Simulation summary

Cr3VCN (Imm2) by PBEsol+DMFT -> maximum PM-phase persistent d-shell moment 0.427 Bohr magnetons, maximum short-time (τ = 0) d-shell moment 2.046 Bohr magnetons, mass enhancement factor 1.429
Pt2AuIn (P4/mmm) by MACE-MPA-0 (machine-learned potential) -> formation energy -0.31 eV atom⁻¹
LaAuGa2 (R-3m), biaxially strained by +1.5% in the (0001) plane by PET-MAD-S 1.6 (machine-learned potential) -> lowest q = 0 optical phonon frequency ν_opt (minus sign if imaginary) 72.25 cm⁻¹
PtIrNi2Si2 (P3m1) by SCAN -> density of states within about 0.2 eV of the Fermi energy 0.328 states/eV per atom
CoPdNi4 (P2/m) by EAM (force field) -> volume 11.7 Å^3/atom
Pb6HfO8 (Fm-3m) by SevenNet-0 (machine-learned potential) -> polycrystalline longitudinal sound velocity 3.649 km s⁻¹, speed of sound (shear waves, polycrystal) 1.865 km s⁻¹, Debye temperature from elastic wave velocities 234.8 K
A15 Nb3Au by r²SCAN -> incompressibility 194 GPa
GaAl2B2N5 (Imm2), under an applied pressure of 4 GPa by PET-OMAD-S (machine-learned potential) -> average κL at room temperature 58.15 W m⁻¹ K⁻¹, directionally averaged lattice thermal conductivity at room temperature without isotope scattering 60.88 W m⁻¹ K⁻¹
IrRh3 (I4/mmm) by PBEsol+DMFT -> maximum PM-phase persistent d-shell moment 0.113 Bohr magnetons, maximum short-time (τ = 0) d-shell moment 1.311 Bohr magnetons, mass enhancement factor 1.160
Na2AcLuS4 (P2/m), on the lattice of Na2AcLuSe4 by MACE-MPA-0+D3(BJ) (machine-learned potential) -> lowest q = 0 optical phonon frequency ν_opt (minus sign if imaginary) 53.91 cm⁻¹
Zn4HgS5 (R3m) by PBEsol -> Debye temperature from elastic wave velocities 292.5 K
TiNbZn (Imm2), on the lattice of TiNbAl by HSE06 -> density of states within about 0.2 eV of the Fermi energy 0.415 states/eV per atom, avg. Fermi velocity vF 4.359 10⁵ m/s
TaGe (I4_1md) by r²SCAN -> density of states within about 0.2 eV of the Fermi energy 0.829 states/eV per atom, avg. Fermi velocity vF 2.320 10⁵ m/s
zirconium(IV) selenide (Pbca) by DD-r²SCANH -> computed Eg 1.30 eV [expt.: ZrSe2 (1T, P-3m1): band gap 1.1 eV]
SrLaAg2Ga2 (P-3m1), +1.2% strain applied along the [11-20] axis by HSE06 -> lowest q = 0 optical phonon frequency ν_opt (minus sign if imaginary) 72.57 cm⁻¹
delafossite AgAlO2 (R-3m), -0.75% biaxial strain in the (10-10) plane by PET-MAD-S 1.6 (machine-learned potential) -> volume 10.9 Å^3/atom [expt.: unstrained AgAlO2 (P63/mmc): volume 11.09 Å³/atom (diffraction)]